First-principles data

W2TiVO8 [Cmmm] by DFT (PBE) (remark: doubtful) => density of states within about 0.4 eV of the Fermi level 0.527 states/eV per atom, shear modulus (Hill average) 117.5 GPa, Young's modulus (Hill average) 303.8 GPa, Poisson's ratio (Hill average) 0.293, longitudinal speed of sound in a polycrystal 7.290 km/s, transverse speed of sound in a polycrystal 3.944 km/s
GeTe, sheet by DFT (PBEsol) => electron affinity 3.45 eV
BN [P-6m2], sheet, 1 layer thick by r²SCAN+rVV10 => electron affinity 0.86 eV [experiment: BN (cubic, F-43m): electron affinity = -0.3 eV]
Pb2Si3CGe4 [Cm] by RPBE (remark: doubtful: it includes the strain energy of another functional's geometry) => energy of formation 0.35 eV per atom
Hf2TaC3 [Immm], (010) surface, 9.1 Å film by rev-vdW-DF2 => surface energy 2.05 J/m²
stannite Cu2HgGeS4 [I-42m], Zn substituting for Hg, 1 in 4 by DFT (PBEsol) => computed gap between filled and empty levels 0.165 eV
Cs2MnH5F [I4mm] by r2SCAN meta-GGA => largest spin moment on one atom 2.988 μB
Mg2ZnO3(10-10) [P-3m1], film thickness 10.4 Å by DFT (PBEsol) => electron affinity 3.84 eV
Zr2CO [R-3m], neutral C vacancy (VC), 28 atoms per supercell by DFT (PBEsol) => density of states within about 0.4 eV of the Fermi level 0.401 states/eV per atom
orthorhombic GeS, P dopant on a S site (PS), substituted fraction x = 1/16 by rVV10 => computed widest gap near the Fermi level 1.128 eV, computed gap between filled and empty levels 0.000 eV [experiment: undoped GeS (orthorhombic, Pnma): band gap = 1.65 eV (direct)]
trigonal Mg3Bi2 by DFT (PBE) => volume 29.1 Å³ per atom
B2 CoTi(110) [Pm-3m], film thickness 12.7 Å by vdW-DF2 => net moment 0.21 μB per atom
GeCrTe3, sheet by DFT (PBEsol) => net moment 0.60 μB per atom
Al4N3P [P-43m], neutral interstitial Ar (Ar_i), 64-atom supercell, elemental reference states by PET-OMAD-S (machine-learned potential) (remark: doubtful: the cells may differ in a second way, such as a distortion that only some of them made, so their differences needn't come from the stated change) => defect formation energy -0.05 eV
AlN [Fm-3m], neutral interstitial O (O_i), 32 atoms per supercell by HSE06 hybrid DFT => computed widest gap near the Fermi level 5.815 eV, computed gap between filled and empty levels 5.815 eV [experiment: undoped AlN (phase not stated): band gap = 6.2 eV (extrapolated to 0 K, Varshni fit)]
GeSi2N4(010) [P21/m], film thickness 7.4 Å by PBE+D3 (remark: doubtful: it includes the strain energy of another functional's geometry) => surface energy 2.70 J/m²
BaCo2As2(101) [I4/mmm], film thickness 7.4 Å by WC => computed band gap 0.00 eV [experiment: bulk BaCo2As2 (I4/mmm): band gap = 0 eV (metallic, no gap)]
ordered Ge0.7Si0.3 [R3m] by DFT (PBE) => computed widest gap near the Fermi level 0.379 eV, computed gap between filled and empty levels 0.379 eV
ordered SnSe0.5Te0.5(11-20) [R-3m], film thickness 8.6 Å by HSE06 hybrid DFT => computed smallest direct gap 1.009 eV
AuCuO4F2 [C2], sheet, 1 layer thick by SevenNet-l3i5+D3(BJ) (machine-learned potential) => energy of formation -0.37 eV per atom
InGa3O6 [R3], neutral In-on-Ga antisite (site 2 of 3), 40-atom cell, from the pure elements by DFT (PBEsol) => defect formation energy 1.01 eV
Ga3AsSb2(100) [Imm2], film thickness 8.6 Å by DFT-LDA => computed band gap 0.69 eV
ordered Zn0.25Cd0.75Te0.25Se0.5S0.25 [Cm] by r2SCAN meta-GGA => energy of formation -0.71 eV per atom
CaAl2Ge2 [P-3m1] by DFT (PBE) => lattice constant a 4.214 Å, lattice constant c 7.171 Å, density 3.604 g/cm³, mean distance to the nearest neighbour 2.663 Å, shortest distance between two atoms 2.564 Å [experiment: a = 4.175, c = 7.173 Å (powder, X-ray diffraction)]